formula, system, method, cell volume per atom [A^3/atom], experimental value
NaCl-type CaTe, at a pressure of 0.5 GPa, rev-vdW-DF2, 31.4, CaTe (Fm-3m) at ambient pressure: volume 31.93 Å³/atom (diffraction)